crystal	symmetry	case	theory	remark	result	experimental value
ZnO	P3m1, trigonal	ε_biax = +3.6% in the (0001) plane	r2SCAN	-	out-of-plane strain ε_⊥ for the (0001) orientation -3.560 %	-
Ir8Si	I4/mmm	on the lattice of Ni8Si	PBEsol	-	bulk modulus 1238 GPa	-
WCo₂Zn	P4/mmm, tetragonal	ε_biax = -0.8% in the (001) plane	rMS-RPBEl	-	average volume per atom 12.1 Å^3/atom	-
UAu₂	Cmmm, orthorhombic	+3% biaxial (001) strain at constant perpendicular cell length	HSE06	doubtful: the cells may be in different spin or electronic states, so their differences needn't come from the stated change	largest single-site spin moment (m_max) 2.671 μB; E(ε) − E(0) 27.76 meV/atom	unstrained UAu2 (P6/mmm): ordered moment 1 μB (for U, 2 K, magnetometry and neutron diffraction)
Ba4AgAuO6	Cmcm	at 15 GPa	r2SCAN	-	electron band mass 1.04 m₀	-
Ni₃Al	Cmmm, orthorhombic	-	r2SCAN	-	theoretical density 7.662 g/cm3; average nearest-neighbor distance ⟨d_NN⟩ 2.447 Å; unit-cell edge length a 5.132 Å; b-axis lattice constant 6.351 Å; cell length c 2.700 Å; shortest distance between nickel and a neighbouring atom 2.447 Å	Ni3Al (Pm-3m): density 7.5 g/cm³
W₃ZrS₆Te₂	Imm2, orthorhombic	+1% strain applied along the [001] axis	rVV10	-	theoretical band gap 0.00 eV	-
Ruddlesden–Popper Sr₃Ti₂O₇	I4/mmm, tetragonal	ε_biax = +0.75% in the (100) plane	rigid-ion Morse (force field)	-	E(ε) − E(0) 1.002 meV/atom; direction-averaged in-plane stress σ_ip (positive for tension) 1.619 GPa	-
C14H18Au2Cl4N2	C2/m	+1.5% biaxial strain in the (001) plane	r2SCAN+D3(BJ)	-	E(ε) − E(0) 0.443 meV/atom; direction-averaged in-plane stress σ_ip (positive for tension) 0.421 GPa	-
Ba2Ti2SnO8	C2/m	-	r2SCAN+rVV10	-	ΔH_f -3.02 eV per atom	-
FeMoO₄	Cmcm, orthorhombic	-	HSE06	-	net spin moment 0.67 μB/atom	-
TiPtGe	P2₁/m, monoclinic	-	r2SCAN	-	Debye temperature (elastic) 290.6 K	-